HSE06+D3(BJ) predicts that C₄H₆Cl₁₀Si₄ (space group P-1) (at 2 GPa) has a volume of 16 Å³/atom. As measured, C4H6Cl10Si4 (P-1) at ambient pressure has a volume of 18.94 Å³/atom (293 K, diffraction).
DFT (r2SCAN) gives GeSiO4 (space group Cc) a volume of 18 Å³/atom.
DFT (r2SCAN) gives tetragonal iron hemiboride (space group I4/mcm) a volume of 9 Å³/atom. Measurements on Fe2B (I4/mcm) find a volume of 9.24 Å³/atom (diffraction).
DFT (PBEsol) gives MnFe₅CoNi intermetallic (space group Immm) (+1.5% equibiaxial strain in (001)) a volume of 11 Å³/atom.
DFT (r2SCAN) predicts that HfSi₅N₈ (space group I-4) (+2% equibiaxial strain in (001)) has a volume of 11 Å³/atom.
DFT (PBEsol) predicts that InGa₅P₄Sb₂ (space group P3m1) has a volume of 24 Å³/atom.
DFT (PBEsol) gives YWAs₃ (yttrium tungsten arsenide) (space group P2₁/m) (-1.5% equibiaxial strain in (001)) a volume of 29 Å³/atom.
DFT (PBEsol) predicts that Ti₃Mo₂Cu intermetallic (space group P4/mmm) has a volume of 15 Å³/atom.
r²SCAN+D3(BJ) predicts that C₈H₁₈N₂Te₄ (space group C2/m) has a volume of 14 Å³/atom.
rev-vdW-DF2 gives RhSeSO8 (space group Cm) a volume of 14 Å³/atom.
BEEF-vdW gives tin(IV) oxide (space group R-3m) a volume of 15 Å³/atom. In the lab, SnO2 (P42/mnm) shows a volume of 11.91 Å³/atom (diffraction).
DFT (r2SCAN) predicts that In₂GeTe₄ (space group I-4m2) has a volume of 31 Å³/atom.
MS2 gives molybdenum mononitride (space group Pnma) a volume of 10 Å³/atom. When MoN (P63mc) is measured, the volume is 10.01 Å³/atom (diffraction).
DFT (r2SCAN) gives Li₇In intermetallic (space group P-1) a volume of 19 Å³/atom.
hybrid DFT (HSE06) predicts that NaAlS₂ (sodium aluminum sulfide) (space group R-3m) has a volume of 21 Å³/atom.
DFT (PBEsol) predicts that Mg3S2Te (space group P63mc) has a volume of 26 Å³/atom.
DFT (PBEsol) gives stannous sulfide (space group P6₃/mmc) (at 1.5 GPa) a volume of 23 Å³/atom. As measured, SnS (Pnma) at ambient pressure has a volume of 24.31 Å³/atom (diffraction).
DFT (PBEsol) predicts that scheelite-type strontium tungsten oxide (+3% axial strain in the [110] direction) has a volume of 15 Å³/atom.
PET-OMAD-S (machine-learned potential) predicts that Hf3TiN2 (space group Amm2) (+0.5% biaxial strain in the (001) plane) has a volume of 14 Å³/atom.
DFT (LDA) gives Sc4Rh3Cu (space group P4/mmm) a volume of 16 Å³/atom.
DFT (r2SCAN) gives trisilver phosphate (space group I-42m) a volume of 14 Å³/atom. As measured, Ag3PO4 (P-43n) has a volume of 13.68 Å³/atom (diffraction).
MACE-MPA-0 (machine-learned potential) gives KRbU₂O₆ (potassium rubidium uranium oxide) (space group Fm-3m) a volume of 16 Å³/atom.
PET-OMat-S (machine-learned potential) predicts that Mg₁₂Zn₂In₃Ga intermetallic (space group P-6) has a volume of 21 Å³/atom.
PET-OMAD-S+D3(BJ) (machine-learned potential) predicts that SnPtS₄ (tin platinum sulfide) (space group P3m1) (-1% equibiaxial strain in (0001)) (remark: doubtful: it relaxed to a cell whose proportions differ from the given one's by over 8%) has a volume of 19 Å³/atom.